## Rh2CuAl4 (I4/mmm)
HSE results
calculated energy band gap: 0.00 eV

## tetragonal gadolinium orthoniobate
HSE results
calculated energy band gap: 5.48 eV
observed: GdNbO4 (C2/c): optical gap 4.93 eV (from a fit that allows for excitons, at an unstated temperature, by diffuse reflectance, on a powder)